First-principles data

LiCl3 (R-3m) was studied in HSE06, where its volume equals 23.3 Å³/atom.

Within PBEsol, MgAuAs (P6_3mc) is found to have an energy of formation of -0.36 eV/atom.

Within r²SCAN, In2AlGaN3As (Pm) is found to have a mean distance from Al to its 3 nearest neighbours of 1.931 Å and a mean distance from Ga to its 3 nearest neighbours of 2.033 Å.

Within HSE06, ScAl5N6 (P3m1) (-1.5% biaxial strain in the (0001) plane) is found to have a calculated band gap of 4.16 eV.

Within PBEsol, TaNbAsP (Pc) (+1% biaxial strain in the (010) plane) is found to have a lowest optical phonon at the zone centre (negative if imaginary) of 115.1 cm⁻¹.

Within MACE-MPA-0 (machine-learned potential), B3N2P (Imm2) (+2.4% biaxial strain in the (100) plane) (remark: doubtful: it relaxed to a cell whose proportions differ from the given one's by over 8%) is found to have a lowest optical phonon at the zone centre (negative if imaginary) of 293.5 cm⁻¹.

Pd5Sn (C2/m) (+1.5% biaxial strain in the (010) plane) was studied in OFR2, where its density of states within about 0.2 eV of the Fermi level equals 0.733 states/eV per atom.

LaCuSnS3 (P21/m) (+1% biaxial strain in the (001) plane) was studied in PBEsol (remark: without LO-TO splitting), where its top optical phonon equals 284 cm-1.

Within r²SCAN, B3 BeS (-1.5% biaxial strain in the (110) plane) is found to have a density of 2.413 g/cm³, a mean distance to the nearest neighbour of 2.085 Å, a shortest distance from S to its first shell of neighbours of 2.085 Å, a longest distance from S to its first shell of neighbours of 2.103 Å and a strain normal to the (110) plane of 0.734 %. When unstrained BeS (ZnS type, F-43m) is measured, the density is 2.36 g/cm³.

TiIr (Cmcm) (on the lattice of VIr) was studied in r²SCAN, where its density of states within about 0.2 eV of the Fermi level equals 0.725 states/eV per atom.

AlScInN3 (P2/m) was studied in PBEsol, where its bulk modulus equals 209 GPa.

ZrTi3N4O2 (Cm) was studied in LDA, where its hole mass (harmonic mean over directions) equals 0.350 m_e.

Within r²SCAN, CdMgZn3STe4 (Cm) is found to have a mean electron mass of 0.14 m_e.

AcAgOSe (P4/nmm) (+1.5% biaxial strain in the (110) plane, other dimensions held) was studied in r²SCAN, where its static permittivity equals 22.3.

CaAgSb (P6_3mc) was studied in mBEEF (remark: doubtful: the gap is so narrow that the bands may be inverted), where its hole mass (harmonic mean over directions) equals 0.090 m_e. Experiment gives CaAgSb (Pnma) a hole mass of 0.5 m_e (polycrystal, 323 K, Seebeck and Hall data).

Zn5S3SeTe (R3m) was studied in r²SCAN, where its mean electron mass equals 0.16 m_e.